SrAg (Pnma): calculated and measured properties

### Volume
| source | value | notes |
|---|---|---|
| lab | 31.59 Å³/atom | diffraction |
| DFT (r2SCAN) | 31.6 Å³/atom | calculated |
| r2SCAN+rVV10 | 30.92 Å³/atom | calculated |